Simulation summary

1. K$_{4}$Ag$_{2}$AsBi (Amm2), biaxially strained by +3% in the (001) plane: DFT-PBEsol a-axis length 6.321 Å, unit cell dimension b 10.60 Å, c 7.902 Å, ρ$_{calc}$ 4.116 g/cm³, avg. NN distance r$_{NN}$ 3.035 Å, shortest Ag–X distance (X in the first shell) 2.516 Å
2. In$_{3}$Ga$_{4}$AlAs$_{8}$ (Pm), biaxially strained by -1% in the (001) plane: DFT-PBE a-axis length 5.834 Å, unit cell dimension b 4.134 Å, c 16.91 Å, ρ$_{calc}$ 5.089 g/cm³, avg. NN distance r$_{NN}$ 2.521 Å, shortest In–X distance (X in the first shell) 2.611 Å
3. Mg$_{2}$ZrTiO$_{6}$ (P4/mmm): DFT-PBEsol a-axis length 3.965 Å, c 7.858 Å, ρ$_{calc}$ 3.813 g/cm³, avg. NN distance r$_{NN}$ 2.071 Å
4. CaMnAsBr (Pmm2): DFT-PBEsol (remark: not the ground state) a-axis length 4.189 Å, unit cell dimension b 5.349 Å, c 4.192 Å, ρ$_{calc}$ 4.417 g/cm³, avg. NN distance r$_{NN}$ 2.680 Å
5. Hf$_{2}$WTi$_{2}$C$_{5}$ (R3m), +0.75% uniaxial strain parallel to [1$\bar{1}$00]: DFT-PBEsol a-axis length 3.148 Å, c 38.30 Å, ρ$_{calc}$ 10.60 g/cm³, avg. NN distance r$_{NN}$ 2.196 Å, shortest W–X distance (X in the first shell) 2.178 Å, maximum first-shell bond length around tungsten 2.196 Å
6. Sn$_{6}$SSe$_{2}$Te$_{3}$ (C2/m): DFT-PBEsol a-axis length 7.463 Å, unit cell dimension b 12.93 Å, c 7.419 Å, ρ$_{calc}$ 6.329 g/cm³, avg. NN distance r$_{NN}$ 2.974 Å, β (conventional cell) 109.6 degrees
7. CaAgO$_{2}$ (Cmme): DFT-PBEsol a-axis length 6.823 Å, unit cell dimension b 9.044 Å, c 3.393 Å, ρ$_{calc}$ 5.709 g/cm³, avg. NN distance r$_{NN}$ 2.190 Å, shortest Ag–X distance (X in the first shell) 2.093 Å
8. SbSeI (Pnma): PBE+D3(BJ) a-axis length 8.629 Å, unit cell dimension b 4.109 Å, c 10.39 Å, ρ$_{calc}$ 5.905 g/cm³, avg. NN distance r$_{NN}$ 2.819 Å, shortest Sb–X distance (X in the first shell) 2.652 Å; vs lab value: a = 8.708, b = 4.131, c = 10.422 Å (on the paper's own axes), density = 5.88 g/cm³ (298 K, X-ray)
9. WMo$_{3}$Se$_{2}$Te$_{6}$ (Cm): rev-vdW-DF2 a-axis length 28.41 Å, unit cell dimension b 3.477 Å, c 6.015 Å, ρ$_{calc}$ 7.954 g/cm³, avg. NN distance r$_{NN}$ 2.639 Å, β (conventional cell) 101.4 degrees
10. PdAuAl$_{4}$ (R$\bar{3}$m), at p = 10 GPa: DFT-PBE a-axis length 4.126 Å, c 20.36 Å, ρ$_{calc}$ 6.826 g/cm³, avg. NN distance r$_{NN}$ 2.503 Å, shortest Al–X distance (X in the first shell) 2.479 Å, maximum first-shell bond length around aluminum 2.913 Å
11. TiMo$_{3}$N$_{2}$ (Imm2), biaxially strained by +1% in the (001) plane: DFT-PBE a-axis length 4.287 Å, unit cell dimension b 4.305 Å, c 7.918 Å, ρ$_{calc}$ 8.265 g/cm³, avg. NN distance r$_{NN}$ 2.079 Å, shortest Mo–X distance (X in the first shell) 2.082 Å
12. epsilon-Hf$_{3}$N$_{2}$, +1% uniaxial strain parallel to [0001]: DFT-PBE a-axis length 3.211 Å, c 23.57 Å, ρ$_{calc}$ 13.34 g/cm³, avg. NN distance r$_{NN}$ 2.275 Å, shortest N–X distance (X in the first shell) 2.262 Å, maximum first-shell bond length around nitrogen 2.295 Å; vs lab value: unstrained Hf3N2 (ε, R-3m): a = 3.206, c = 23.26 Å (X-ray powder diffraction)
13. PtPdNi$_{2}$Si$_{4}$ (Pm), biaxially strained by -1% in the (010) plane: DFT (LDA) a-axis length 5.232 Å, unit cell dimension b 3.469 Å, c 5.721 Å, ρ$_{calc}$ 8.496 g/cm³, avg. NN distance r$_{NN}$ 2.304 Å, shortest Pd–X distance (X in the first shell) 2.408 Å
14. Ba$_{2}$ZrTiO$_{6}$ (Fm$\bar{3}$m), at p = 10 GPa: DFT-PBE a-axis length 8.088 Å, ρ$_{calc}$ 6.399 g/cm³, avg. NN distance r$_{NN}$ 2.155 Å, shortest Zr–X distance (X in the first shell) 2.080 Å, maximum first-shell bond length around zirconium 2.080 Å, relative volume change -5.484 %
15. CoC$_{2}$N$_{2}$S$_{2}$, nanosheet: DFT (LDA) a-axis length 3.448 Å, unit cell dimension b 10.11 Å, avg. NN distance r$_{NN}$ 1.396 Å, height difference Δz between the highest and lowest atoms 2.838 Å
16. Al$_{2}$NP (R3m): DFT-PBEsol a-axis length 3.447 Å, c 17.43 Å, ρ$_{calc}$ 2.747 g/cm³, avg. NN distance r$_{NN}$ 2.027 Å
17. Sn$_{2}$SSe$_{3}$ (P$\bar{3}$m1), biaxially strained by +3% in the (0001) plane: PBE+D3(BJ) a-axis length 3.912 Å, c 22.94 Å, ρ$_{calc}$ 5.531 g/cm³, avg. NN distance r$_{NN}$ 2.719 Å, shortest S–X distance (X in the first shell) 2.661 Å, maximum first-shell bond length around sulfur 2.661 Å
18. Ti$_{5}$W$_{3}$C$_{4}$ (R3m), biaxially strained by -0.5% in the (0001) plane: DFT-PBEsol a-axis length 2.999 Å, c 57.73 Å, ρ$_{calc}$ 9.296 g/cm³, avg. NN distance r$_{NN}$ 2.089 Å, shortest Ti–X distance (X in the first shell) 2.063 Å, maximum first-shell bond length around titanium 2.097 Å
19. FeGa2Te4 (P-42m): DFT-PBE a-axis length 5.983 Å, c 6.106 Å, ρ$_{calc}$ 5.361 g/cm³, avg. NN distance r$_{NN}$ 2.633 Å, shortest Te–X distance (X in the first shell) 2.611 Å, maximum first-shell bond length around tellurium 2.686 Å
20. BaSrZr$_{2}$S$_{6}$ (P$\bar{6}$m2): DFT-PBEsol a-axis length 6.714 Å, c 6.137 Å, ρ$_{calc}$ 4.157 g/cm³, avg. NN distance r$_{NN}$ 2.702 Å
21. Ge$_{2}$InSbTe$_{5}$ (P$\bar{3}$m1): rev-vdW-DF2 a-axis length 4.233 Å, c 34.62 Å, ρ$_{calc}$ 6.306 g/cm³, avg. NN distance r$_{NN}$ 2.930 Å, shortest In–X distance (X in the first shell) 2.936 Å, maximum first-shell bond length around indium 3.107 Å; vs lab value: density = 6.4356 g/cm³ (trigonal, X-ray density from lattice parameters)
22. GeSi$_{3}$O$_{8}$ (C2/m), biaxially strained by +0.5% in the (001) plane: DFT-PBEsol a-axis length 8.535 Å, unit cell dimension b 5.495 Å, c 4.238 Å, ρ$_{calc}$ 4.760 g/cm³, avg. NN distance r$_{NN}$ 1.783 Å, shortest O–X distance (X in the first shell) 1.767 Å
23. body-centered cubic Ta, at p = 4.5 GPa: DFT-PBEsol a-axis length 3.260 Å, ρ$_{calc}$ 17.34 g/cm³, avg. NN distance r$_{NN}$ 2.823 Å, shortest Ta–X distance (X in the first shell) 2.823 Å, maximum first-shell bond length around tantalum 2.823 Å, relative volume change -2.015 %; vs lab value: Ta (Im-3m) at ambient pressure: density = 16.6 g/cm³ (bulk); Ta (bcc, Im-3m) at ambient pressure: a = 3.31 Å
24. Zn$_{5}$S$_{3}$Te$_{2}$ (R3m): DFT-PBE a-axis length 4.061 Å, c 49.89 Å, ρ$_{calc}$ 4.742 g/cm³, avg. NN distance r$_{NN}$ 2.414 Å